Calculated properties

orthorhombic VHfO₄ (Cmmm) by BLYP (remark: doubtful: it includes the strain energy of another functional's geometry) -> heat of formation -3.1 eV per atom
trigonal PbSi₄C₅ (P3m1) by DFT-PBE -> volume 12 Å^3/atom
rhombohedral AlGaO₃ (R3̄), -1% uniaxial strain along [11-20] by PBE+D3 -> calculated E_g 3.8 eV [experiment: AlGaO3 (alloy, R-3c): band gap = 6.45 eV (film, XPS energy-loss onset)]
alpha-WO₃ (P4/ncc), +3% uniaxial strain along [110] by DFT-PBEsol -> lattice parameter a 5.388 Å, c-axis lattice parameter 7.772 Å, volumetric mass density 6.827 g/cm³, average nearest-neighbor distance 1.848 Å, shortest O–X distance (X in the first shell) 1.781 Å, longest center-to-vertex distance in the O coordination polyhedron 1.930 Å [experiment: unstrained WO3 (P21/c): density = 7.16 g/cm³ (crystalline, approximate); unstrained WO3 (P4/ncc): a = 5.288, c = 7.863 Å (diffraction)]
trigonal Mo₃WN₄ (P3̄m1) by DFT-PBE -> lattice parameter a 2.857 Å, c-axis lattice parameter 11.46 Å, volumetric mass density 10.82 g/cm³, average nearest-neighbor distance 2.169 Å, shortest N–X distance (X in the first shell) 2.148 Å, longest center-to-vertex distance in the N coordination polyhedron 2.213 Å
MoW₂Te₂SSe₃, atomically thin sheet, -1.5% biaxial strain in its plane by DFT-PBE -> average nearest-neighbor distance 2.534 Å, out-of-plane distance between the outermost atoms 3.934 Å, shortest Se–X distance (X in the first shell) 2.529 Å, longest center-to-vertex distance in the Se coordination polyhedron 2.550 Å
ZrVN2 (R-3m) by DFT-PBEsol -> heat of formation -1.5 eV per atom
cubic CuO (Fm3̄m) by DFT-PBE (remark: doubtful) -> volumetric mass density 6.903 g/cm³, average nearest-neighbor distance 2.123 Å, lattice parameter a 4.246 Å, average nearest-neighbor distance at the 6-coordinate Cu site 2.123 Å [experiment: CuO (monoclinic, C2/c): density = 6.45 g/cm³ (293 K)]
C40 NbSi2 (P6422) by rSCAN -> density of states N(E) averaged over approximately E_F ± 0.2 eV 0.353 states/eV per atom
rhombohedral HfScH₄ (R3̄m) by DFT-r2SCAN -> calculated E_g 0.0 eV
T2-V₅B₂Si by DFT-PBEsol -> volume 11 Å^3/atom [experiment: volume = 11.38 Å³/atom (diffraction)]
Li6MgO4 (P63mc) by DFT-PBE -> calculated E_g 4.3 eV
tetragonal Sc₂O₂Se (I4/mmm) by r2SCAN+rVV10 -> volume 15 Å^3/atom
cubic SnRbBr₃ (Pm3̄m), +0.5% biaxial strain in the (111) plane by PET-MAD-S 1.6+D3(BJ) (machine-learned potential) (remark: without LO-TO splitting) -> maximum zone-center phonon frequency (no LO-TO splitting) 70 cm⁻¹
HfWCN (P3m1), +1% uniaxial strain along [0001] by PET-OMAD-S (machine-learned potential) -> volume 11 Å^3/atom
monoclinic TiZrC₂ (C2/m) by DFT-PBEsol -> volume 11 Å^3/atom
TiTe₂, atomically thin sheet by DFT-PBE -> work function φ 4.8 eV
orthorhombic Zn₂Mg₂S₃Se (Amm2), -1% biaxial strain in the (100) plane by optB88-vdW -> hole effective mass m_h* harmonically averaged over directions 0.476 m_e, energy relative to the unstrained structure 1.726 meV per atom, mean in-plane stress (negative in compression) -1.058 GPa
orthorhombic NbTaAsP (Imm2), +3% uniaxial strain along [100] by DFT-PBEsol -> lattice parameter a 3.462 Å, unit cell dimension b 3.348 Å, c-axis lattice parameter 11.39 Å, volumetric mass density 9.551 g/cm³, average nearest-neighbor distance 2.554 Å, shortest P–X distance (X in the first shell) 2.531 Å
rhombohedral SnZnN₂ (R3m) by DFT-PBEsol (remark: without LO-TO splitting) -> maximum zone-center phonon frequency (no LO-TO splitting) 622 cm⁻¹
orthorhombic Na₂GeO₃ (Cmc2₁), at 20 GPa by DFT-PBEsol -> effective mass of electrons 0.39 m_e
hexagonal Ir₆LiP₄ (P6̄m2) by WC -> density of states N(E) averaged over approximately E_F ± 0.4 eV 0.406 states/eV per atom
trigonal ZnMgTe₂ (P3m1), -0.8% biaxial strain in the (0001) plane by DFT-PBEsol -> energy relative to the unstrained structure 1.031 meV per atom, mean in-plane stress (negative in compression) -0.633 GPa
tetragonal Al₂CuNi (P4/mmm), +1% biaxial strain in the (100) plane by MACE-MPA-0 (machine-learned potential) (remark: without LO-TO splitting) -> maximum zone-center phonon frequency (no LO-TO splitting) 318 cm⁻¹